AlGa5N6 (space group P3m1); DFT (r2SCAN); electron effective mass 0.21 m0
ordered WS1.5Se0.5, sheet, ε = +1.5% along the shortest lattice translation, zero transverse strain; PBE0@PBE; calculated energy band gap 3.0 eV
2H-copper gallium oxide (space group P6_3/mmc), +2% (0001) biaxial strain; r2SCAN+D3(BJ); cell volume per atom 11 A^3/atom [measured: unstrained CuGaO2 (R-3m): volume = 11.32 Å³/atom (diffraction)]
2H-SiC (space group P63mc); HSE06@PBE; calculated E_g^dir 5.075 eV [measured: SiC (cubic, F-43m): smallest direct gap = 6.0 eV (300 K)]
NbO6Pb2Sc (space group Amm2), -1% (100) biaxial strain; HSEsol; calculated energy band gap 3.8 eV [measured: unstrained NbO6Pb2Sc (alloy, Pm-3m): band gap = 3.2 eV (optical absorption edge)]
Sr2ZrTiO6 (space group Amm2); PBE0; calculated E_g^dir 5.593 eV
rosiaite (lead metaantimonate); DFT (PBEsol); electron effective mass 0.40 m0
Pt2S2Se4Ti, sheet, +2% uniaxial strain along the shortest lattice vector; SCAN; electron effective mass 1.13 m0
P2PbRu (space group R3m), 4 GPa; DFT (PBE); DOS within ~0.2 eV of E_F 0.628 states/eV per atom; Fermi-surface average of v_F 4.703 10⁵ m/s
CdS (cadmium sulfide) (space group P6_3mc), +1% (10-10) biaxial strain; DFT (PBEsol); cell volume per atom 25 A^3/atom [measured: unstrained CdS (F-43m): volume = 24.81 Å³/atom (diffraction)]
B20 manganese monogermanide, +0.75% (001) biaxial strain; MACE-MPA-0 (machine-learned potential); energy relative to the unstrained structure 1.179 meV per atom; avg. in-plane stress (+ = tension) 1.848 GPa
CdGa2PbO6 (space group R-3), at 3 GPa; DFT (PBEsol); electron effective mass 0.22 m0
HfSSe (space group C2/m), +1.5% shear, axes [010] and [001]; HSE06@PBE; calculated E_g^dir 1.228 eV
MgFe2O4 (magnesium ferrite) (space group I4_1/amd), +1.6% (100) biaxial strain; rigid-ion Morse (force field) (remark: doubtful); energy relative to the unstrained structure 5.012 meV per atom; avg. in-plane stress (+ = tension) 4.841 GPa
ordered MgGe0.5Si0.5O3 (space group R3); DFT (PBEsol); cell volume per atom 9 A^3/atom
fluorite-type copper dialuminide (space group Fm-3m); EAM (force field); cell volume per atom 17 A^3/atom [measured: CuAl2 (I4/mcm): volume = 14.96 Å³/atom (diffraction)]
cubic MgO6Pb2Te; DFT (r2SCAN); unit-cell edge length a 7.985 Å; ρ 8.640 g/cm3; mean nearest-neighbour distance 2.117 Å; distance from tellurium to the closest atom in its first coordination shell 1.921 Å; first-shell Te bond distance (max.) 1.921 Å [measured: a = 7.994 Å (cubic, powder, 298 K)]
Ge2SbV (space group R3m); DFT (LDA) (remark: doubtful: it includes the strain energy of another functional's geometry); formation energy 0.2 eV/atom
HfSi4TaV2 (space group Pmmm), same cell size and shape as HfTaTi2Si4; DFT (PBEsol); mean nearest-neighbour distance 2.599 Å; mean bond length between the V site and its 12 nearest neighbours 2.799 Å
ordered Zr0.5Hf0.5Si0.5Ge0.5 (space group Pmm2); DFT (r2SCAN); formation energy -0.5 eV/atom
AlB3N4 (space group Pmm2), 0.5 GPa; rev-vdW-DF2 (remark: doubtful); electron effective mass 0.73 m0
LaPt5 (space group P6/mmm), +1.6% uniaxial strain along [1-100]; DFT (PBEsol); calculated energy band gap 0.0 eV [measured: unstrained LaPt5 (CaCu5 type, P6/mmm): band gap = 0 eV (a metal, no gap)]
ordered In0.5Ga0.5P0.5As0.5 (space group P3m1), +2.4% (0001) biaxial strain; DFT (PBEsol) (remark: doubtful); softest optical mode frequency at q = 0 (negative if unstable) 50.79 cm⁻¹
Ga3AlN2Sb2 (space group Pmm2); DFT (PBE); ρ 5.484 g/cm3; mean nearest-neighbour distance 2.177 Å; unit-cell edge length a 3.283 Å; unit-cell edge length b 4.054 Å; lattice parameter c 11.55 Å; mean bond length between the N site and its 4 nearest neighbours 2.048 Å
WS2 (tungsten disulfide), sheet, strained +1% along both in-plane axes; PET-OMat-S+D3(BJ) (machine-learned potential); energy relative to the unstrained structure 2.986 meV per atom; mean in-plane stress (σ_xx + σ_yy)/2 (negative in compression) 1.634 N/m
Ag6Au5In3 (space group P3m1); PET-OMat-S (machine-learned potential) (remark: without LO-TO splitting); maximum zone-center phonon frequency (no LO-TO splitting) 153 cm⁻¹
FeSi (space group Fm-3m); TPSS (remark: not the ground state); DOS within ~0.2 eV of E_F 1.354 states/eV per atom; Fermi-surface average of v_F 3.144 10⁵ m/s; degree of spin polarisation around E_F -56.42 %; max. atomic spin moment m_s 1.656 Bohr magnetons
HgPb2SeTe2 (space group P3m1); rSCAN (remark: doubtful: it includes the strain energy of another functional's geometry); formation energy -0.3 eV/atom
Zr3CN2 (space group C2/m), C2/m order with 50% unlike pairs; DFT (PBEsol); cell volume per atom 12 A^3/atom
MnGeN2 (manganese germanium nitride) (space group P3m1); HSEsol (remark: not the ground state); max. atomic spin moment m_s 4.255 Bohr magnetons [measured: MnGeN2 (phase not stated): ordered moment = 4.8 μB (for Mn, 4.2 K)]
MgNaSb (space group P4/nmm), same cell size and shape as NaMgBi; PBEsol+D3(BJ)-ATM; calculated energy band gap 1.0 eV
SrTiO3 (strontium titanate) (space group Amm2), -2% (010) biaxial strain; HSEsol; calculated E_g^dir 3.905 eV [measured: unstrained SrTiO3 (cubic perovskite, Pm-3m): smallest direct gap = 3.75 eV]